DFT results

| Compound | Space group | Functional | Atomic volume [Å^3/atom] | expt. |
|---|---|---|---|---|
| LaNi2Ge3 | I4/mmm, no. 139 | r2SCAN | 17.6 | - |
| YWC2 | Pnma, no. 62 | r2SCAN | 13.0 | - |
| Mg7Cd8ZnTe8Se8 | P1, no. 1 | HSEsol | 29.7 | - |
| Ag3SbS4 | Pmn21, no. 31 | r2SCAN | 24.2 | - |
| Sc5In2Pb2 | Cmce, no. 64 | r2SCAN | 24.6 | - |
| Sr14Nb6O29 | P1, no. 1 | HSE06 | 14.8 | - |
| TlY3N2 | P63/mmc, no. 194 | r2SCAN | 19.0 | - |
| LaSi2P6 | Cmc21, no. 36 | r2SCAN+rVV10 | 20.8 | - |
| TaS3 | C2/m, no. 12 | r2SCAN+rVV10 | 19.6 | volume 19.46 Å³/atom (293 K, diffraction) |
| Ag8MnHf4O4(PO4)7 | P1, no. 1 | r2SCAN | 14.2 | - |
| Sr3Mg8Sc(PO4)8 | P3, no. 143 | PBE0 | 13.6 | - |
| Li2NiSn2 | I41/amd, no. 141 | r2SCAN | 18.0 | - |